Calculated properties

crystal  symmetry  case  theory  V/N [A^3/atom]  experimental value
211 MAX phase AlTi₂C  -  [1-100] axis strained uniaxially by -3%  HSE06 hybrid DFT  13.4  -
ordered Ga₀.₅Al₀.₅Se₀.₈₇₅S₀.₁₂₅  #156  +3% isotropic strain within the (0001) plane  HSE06+D3  25.8  -
GaIr₂Mn₂Ti₂Si  #21  up-up-down spin configuration  SOGGA11  13.7  -
Mo₃Ti  #71  -  EAM (force field)  16.0  -
Zr₂Y₂O₇ pyrochlore  -  -  HSE06 hybrid DFT  13.0  -
V₃TiC₃  #160  -1.5% isotropic strain within the (0001) plane  GFN1-xTB (tight binding)  9.6  -
ordered Ga₀.₅Al₀.₅Sb₀.₆₂₅As₀.₃₇₅  #156  -2.25% isotropic strain within the (11-20) plane  PET-MAD-S 1.6+D3(BJ) (machine-learned potential)  25.5  -
Ba3GeAlSn2  Imm2  -3% uniaxial strain along [100]  r2SCAN+D3(BJ)  33.8  -
In₃Ga₃P₂Sb₄  #8  -3% isotropic strain within the (001) plane  DFT (PBEsol)  27.1  -
GaPtLaN  #129  [100] axis strained uniaxially by +2.4%  DFT (PBEsol)  17.3  -
PdIr₃  #59  -  DFT (PBEsol)  14.2  -
ordered In₀.₈Al₀.₂P₀.₄Sb₀.₆  #44  -  PET-MAD-S 1.6 (machine-learned potential)  29.8  -
C4H8N2O2Se  P-1  -  r2SCAN+D3(BJ)  9.6  -
Mn₃MgSeSTe₂  #8  -  HSE06 hybrid DFT  28.4  -
tetragonal HfO₂  -  [110] axis strained uniaxially by -1.6%  DFT (PBEsol)  10.7  unstrained HfO2 (P21/c): volume 11.53 Å³/atom (diffraction)
OsCs₃O₄  #139  -  PET-OMat-S (machine-learned potential)  24.2  -